Calculated properties

With DFT-r2SCAN, we obtain for WVC<sub>2</sub> (space group P6<sub>3</sub>/mmc) a total magnetic moment per atom of 0.00 μ_B/atom. Calculations on Y3AgCu2Se6 (space group P31m) with DFT-r2SCAN yield a total magnetic moment per atom of 0.00 μ_B/atom. Calculations on MoMg<sub>3</sub>Cu<sub>4</sub>O<sub>8</sub> (space group R-3m) with DFT-HSE06 yield a total magnetic moment per atom of 0.00 μ_B/atom. With r2SCANh, we obtain for diamond-cubic germanium a total magnetic moment per atom of 0.00 μ_B/atom. Calculations on Hg<sub>2</sub>Rh<sub>4</sub>Sc<sub>3</sub>H (space group I4/mmm) with DFT-r2SCAN yield a total magnetic moment per atom of 0.00 μ_B/atom. With DFT-r2SCAN, we obtain for Ni<sub>2</sub>Fe (space group Cmcm) a total magnetic moment per atom of 1.42 μ_B/atom. Experimentally, Ni2Fe (alloy, Fm-3m) has a saturation moment per atom of 1.444 μB (2 K, SQUID). With r2SCAN+rVV10, we obtain for ZnMgCuTe<sub>3</sub> (space group C2/m) a total magnetic moment per atom of 0.00 μ_B/atom. With DFT-r2SCAN, we obtain for Ti<sub>4</sub>CaGe<sub>3</sub>O<sub>12</sub> (space group R-3) a total magnetic moment per atom of 0.00 μ_B/atom.